First-principles data

r2SCAN gives Cu2HgPbS4 (I-42m) (+2% biaxial strain in the (001) plane) a min. optical phonon freq. at Γ (imag. as negative) of 45.13 cm-1.
LDA+U gives Li3PSe4 (I-42m) a hole effective mass mh* harmonically averaged over directions of 0.868 m_e, a Hill-averaged shear modulus GH of 9.07 GPa, a Young's modulus (Voigt–Reuss–Hill average) of 24.88 GPa, a second-order elastic constant C11 of 44.16 GPa and a second-order elastic constant C12 of 26.70 GPa.
r2SCAN gives Pb2CdS2Se (P-3m1) (remark: without LO-TO splitting) a highest optical phonon frequency at Γ of 245 cm-1.
r2SCAN predicts that antiperovskite Y3AlC has a unit cell dimension a of 4.887 angstrom, a density ρ of 4.349 g cm⁻³, a mean distance to the closest neighbouring atom of 2.646 angstrom and a mean Y–neighbor distance (2 nearest neighbors) of 2.444 angstrom. Experiment gives it a = 4.878 Å (cubic antiperovskite).
r2SCAN predicts that In6WO12 (R-3) (+1.5% biaxial strain in the (0001) plane) (remark: without LO-TO splitting) has a highest optical phonon frequency at Γ of 816 cm-1.
MACE-MPA-0 (machine-learned potential) gives Ca2BiSb2 (Immm) (remark: without LO-TO splitting) a highest optical phonon frequency at Γ of 154 cm-1.
PBEsol gives Au2HgCl2Br2 (C2) (on the lattice of Ag2HgCl2Br2) (remark: without LO-TO splitting) a highest optical phonon frequency at Γ of 318 cm-1.
rVV10 predicts that CuInSe2 (Pm) (at 0.5 GPa) (remark: without LO-TO splitting) has a highest optical phonon frequency at Γ of 208 cm-1. In the lab, CuInSe2 (I-42d) at ambient pressure shows a highest zone-centre phonon of 212 cm⁻¹ (unpolarised far-infrared reflectivity).
LAK predicts that CsIn4Br5 (I4/m) has a hole effective mass mh* harmonically averaged over directions of 0.689 m_e.
PBEsol gives HfTi2FeOs2Al6 (Imm2) a Hill-averaged shear modulus GH of 56.91 GPa, a Young's modulus (Voigt–Reuss–Hill average) of 154.0 GPa, a frequency of the highest optical mode at Γ in the computed cell of 408.8 cm-1, an E_mix (ref. HfTi2Os3Al6 and HfTi2Fe3Al6, both Imm2) of -8.354 meV atom⁻¹, a νH of 0.353 and a vL (polycrystal) of 5.450 km/s.
MS2 predicts that MgTe (R3m) (-1% biaxial strain in the (0001) plane) has a calculated direct gap Eg,dir of 3.135 eV. Experimentally, unstrained MgTe (F-43m) has a band gap of 3.5 eV (quoted in the Experimental column of Table 1).
WC gives Mg3SnS4 (P4/mmm) (+5.4% shear strain between [100] and [001]) a density of states within about 0.2 eV of the Fermi energy of 0.022 states/eV per atom.